DFT results

rock-salt indium arsenide by DFT-PBEsol → DOS within ~0.2 eV of EF 0.556 states/eV per atom, Fermi velocity averaged over the Fermi surface 8.501 10⁵ m/s, G_VRH 30.40 GPa, modulus of elasticity (Hill average) 80.06 GPa, elastic stiffness constant C11 156.6 GPa, elastic stiffness constant C12 30.89 GPa [experiment: InAs (F-43m): shear modulus 29.5 GPa (isotropic average of measured elastic constants), Young's modulus 74 GPa]